Computed values

Formula	Space group	System	Theory	Result	expt.
orthorhombic KThCuS₃	#63	-	r2SCAN meta-GGA	cell parameter a 4.084 angstrom; cell parameter along the b axis 13.93 angstrom; unit-cell parameter c 10.60 angstrom; density ρ 4.749 g cm⁻³; mean NN distance 2.565 angstrom	a = 4.076, b = 13.864, c = 10.541 Å (on the paper's own axes)
NbIrSi2	P21/m	at 6 GPa	DFT (PBEsol)	cell parameter a 4.561 angstrom; cell parameter along the b axis 4.051 angstrom; unit-cell parameter c 6.077 angstrom; density ρ 10.24 g cm⁻³; mean NN distance 2.426 angstrom; mean distance between the iridium site and the 6 closest atoms 2.479 angstrom	-
FePt2Ni9	P4/mmm	-	DFT (PBEsol)	cell parameter a 3.566 angstrom; unit-cell parameter c 10.67 angstrom; density ρ 11.92 g cm⁻³; mean NN distance 2.486 angstrom	-
trigonal SnPtS₂Se₂	#156	-	r²SCAN+D3(BJ)	cell parameter a 3.679 angstrom; unit-cell parameter c 23.10 angstrom; density ρ 6.570 g cm⁻³; mean NN distance 2.530 angstrom; shortest Sn nearest-neighbour distance 2.572 angstrom; largest Sn–ligand distance in the first coordination shell 2.673 angstrom	-
zincblende SiGe	-	-	DFT (PBE)	cell parameter a 5.613 angstrom; density ρ 3.784 g cm⁻³; mean NN distance 2.430 angstrom	-
Hf3Zr2S10	C2/m	+2% uniaxial strain along [010]	PBE+D3(BJ)	cell parameter a 31.16 angstrom; cell parameter along the b axis 3.686 angstrom; unit-cell parameter c 5.720 angstrom; density ρ 5.250 g cm⁻³; mean NN distance 2.538 angstrom; shortest Zr nearest-neighbour distance 2.553 angstrom	-
trigonal SiGe₁₅	#156	-	DFT (PBEsol)	cell parameter a 4.003 angstrom; unit-cell parameter c 26.23 angstrom; density ρ 5.098 g cm⁻³; mean NN distance 2.449 angstrom; shortest Si nearest-neighbour distance 2.425 angstrom; largest Si–ligand distance in the first coordination shell 2.436 angstrom	-
monoclinic Sc₃InN₄	#12	(001) in-plane biaxial strain of -1%	DFT (PBE)	cell parameter a 10.57 angstrom; cell parameter along the b axis 3.207 angstrom; unit-cell parameter c 5.623 angstrom; density ρ 5.398 g cm⁻³; mean NN distance 2.234 angstrom; shortest N nearest-neighbour distance 2.214 angstrom	-
tetragonal K₂PbSnBr₆	#123	under 0.5 GPa	DFT (PBE)	cell parameter a 5.875 angstrom; unit-cell parameter c 11.74 angstrom; density ρ 3.620 g cm⁻³; mean NN distance 3.157 angstrom; shortest Sn nearest-neighbour distance 2.896 angstrom; largest Sn–ligand distance in the first coordination shell 2.937 angstrom	-
tetragonal HfTiSe₄	#115	-	DFT (PBEsol)	cell parameter a 4.483 angstrom; unit-cell parameter c 6.509 angstrom; density ρ 6.882 g cm⁻³; mean NN distance 2.603 angstrom; shortest Se nearest-neighbour distance 2.577 angstrom; largest Se–ligand distance in the first coordination shell 3.359 angstrom	-
orthorhombic ZrWS₂	#25	uniaxially strained by -3% along [010]	DFT (PBE)	cell parameter a 3.331 angstrom; cell parameter along the b axis 3.276 angstrom; unit-cell parameter c 5.813 angstrom; density ρ 8.877 g cm⁻³; mean NN distance 2.514 angstrom; shortest S nearest-neighbour distance 2.480 angstrom	-
tetragonal FePt₂Ni₅	#123	(001) in-plane biaxial strain of -0.75%	DFT (PBEsol)	cell parameter a 5.070 angstrom; unit-cell parameter c 3.641 angstrom; density ρ 13.12 g cm⁻³; mean NN distance 2.530 angstrom; shortest Ni nearest-neighbour distance 2.526 angstrom; largest Ni–ligand distance in the first coordination shell 2.559 angstrom	-
trigonal TiSn₂S₅Se	#156	uniaxially strained by +0.75% along [0001]	PBE+D3(BJ)	cell parameter a 3.596 angstrom; unit-cell parameter c 17.41 angstrom; density ρ 4.468 g cm⁻³; mean NN distance 2.538 angstrom; shortest Ti nearest-neighbour distance 2.435 angstrom; largest Ti–ligand distance in the first coordination shell 2.598 angstrom	-
CoTe2	P-3m1	-	rev-vdW-DF2	cell parameter a 3.759 angstrom; unit-cell parameter c 5.495 angstrom; density ρ 7.759 g cm⁻³; mean NN distance 2.545 angstrom	a = 3.79, c = 5.41 Å (CdI2 type (C6)); CoTe2 (marcasite, Pnnm): density = 8 g/cm³ (from X-ray cell)
monoclinic InGa₃As₂Sb₂	#6	-	DFT (PBEsol)	cell parameter a 6.946 angstrom; cell parameter along the b axis 4.232 angstrom; unit-cell parameter c 7.325 angstrom; density ρ 5.532 g cm⁻³; mean NN distance 2.527 angstrom; conventional unit-cell parameter β 90.14 °	-
3R-MoSe₂	-	-	PBE+D3(BJ)	cell parameter a 3.284 angstrom; unit-cell parameter c 18.98 angstrom; density ρ 7.135 g cm⁻³; mean NN distance 2.528 angstrom; shortest Mo nearest-neighbour distance 2.527 angstrom; largest Mo–ligand distance in the first coordination shell 2.529 angstrom	a = 3.292, c = 19.392 Å (3R); MoSe2 (hexagonal, P63/mmc): density = 6.9806 g/cm³ (single crystal)
monoclinic SrCr₃O₆	#12	-	PBE+U	cell parameter a 20.64 angstrom; cell parameter along the b axis 3.898 angstrom; unit-cell parameter c 5.738 angstrom; conventional unit-cell parameter β 97.60 °	-
orthorhombic FeSeS	#31	(100) in-plane biaxial strain of +2.4%	DFT (PBEsol)	cell parameter a 3.409 angstrom; cell parameter along the b axis 4.674 angstrom; unit-cell parameter c 5.662 angstrom; density ρ 6.143 g cm⁻³; mean NN distance 2.280 angstrom; shortest S nearest-neighbour distance 2.251 angstrom	-
cubic Tl₂AgTiF₆	#225	-	DFT (PBE)	cell parameter a 9.058 angstrom; density ρ 6.065 g cm⁻³; mean NN distance 2.247 angstrom; shortest F nearest-neighbour distance 1.916 angstrom; largest F–ligand distance in the first coordination shell 1.916 angstrom	-
orthorhombic HfWO₅	#25	under 8 GPa	r2SCAN meta-GGA	cell parameter a 3.807 angstrom; cell parameter along the b axis 13.01 angstrom; unit-cell parameter c 3.821 angstrom; density ρ 7.762 g cm⁻³; mean NN distance 1.871 angstrom; mean distance between the hafnium site and the 5 closest atoms 1.995 angstrom	-
Pb2HfSnO6	Pmm2	-	DFT (PBEsol)	cell parameter a 4.109 angstrom; cell parameter along the b axis 5.772 angstrom; unit-cell parameter c 5.864 angstrom; density ρ 9.643 g cm⁻³; mean NN distance 2.104 angstrom	-
CsCl-type YZn	-	-	DFT (PBEsol)	cell parameter a 3.521 angstrom; density ρ 5.867 g cm⁻³; mean NN distance 3.050 angstrom	a = 3.56 Å (diffraction)
rhombohedral double perovskite Ba₂BiTaO₆	-	-	DFT (PBEsol)	cell parameter a 6.088 angstrom; unit-cell parameter c 14.65 angstrom; density ρ 8.058 g cm⁻³; mean NN distance 2.174 angstrom; shortest O nearest-neighbour distance 1.996 angstrom; largest O–ligand distance in the first coordination shell 1.996 angstrom	-
tetragonal SrHfO₃	#127	(110) in-plane biaxial strain of -4.5%	DFT (PBEsol)	cell parameter a 5.671 angstrom; unit-cell parameter c 3.955 angstrom; density ρ 8.223 g cm⁻³; mean NN distance 2.115 angstrom; shortest O nearest-neighbour distance 1.977 angstrom; largest O–ligand distance in the first coordination shell 2.116 angstrom	unstrained SrHfO3 (perovskite): density = 7.74 g/cm³ (from unit-cell volume)